Calculated properties

Formula & Symmetry & System & observed & Method & Remark & Result \\
\hline
rhombohedral KAgF$_6$ & R$\bar{3}$m & at 6 GPa & - & DFT (r2SCAN) & - & lowest q = 0 optical phonon frequency ν$_{opt}$ (minus sign if imaginary) -86.50 cm^-1; average ε$_∞$ 3.317; orientationally averaged refractive index in the long-wavelength limit 1.821 \\
rhombohedral CsAcTe$_2$ & R$\bar{3}$m & - & - & DFT (r2SCAN) & - & average ε$_∞$ 5.004; orientationally averaged refractive index in the long-wavelength limit 2.237; birefringence (n$_e$ − n$_o$) -0.221 \\
rhombohedral RbAu$_3$Si & R3m & - & - & N12 & - & lowest q = 0 optical phonon frequency ν$_{opt}$ (minus sign if imaginary) 35.85 cm^-1 \\
trigonal BaRu$_2$O$_6$ & P$\bar{3}$1m & - & - & SevenNet-l3i5 (machine-learned potential) & - & bulk modulus K 83 GPa \\
orthorhombic TiRh$_2$ & Cmmm & - & - & optB88-vdW & - & DOS near E$_F$ (about ±0.2 eV) 0.715 states/eV per atom \\
chalcostibite CuSbS$_2$ & Pnma & -1.2% biaxial strain in the (100) plane & CuSbS2 (chalcostibite, Pnma): highest zone-centre phonon 335 cm⁻¹ (film, Raman) & DFT (r2SCAN) & without LO-TO splitting & highest Γ-point phonon frequency 348 cm^-1 \\
Hf4PtS6Se4 & P3m1 & - & - & BEEF-vdW & - & formation enthalpy -1.29 eV per atom \\
hexagonal SrCuSn & P6$_3$/mmc & - & - & DFT-LDA & - & formation enthalpy -0.41 eV per atom \\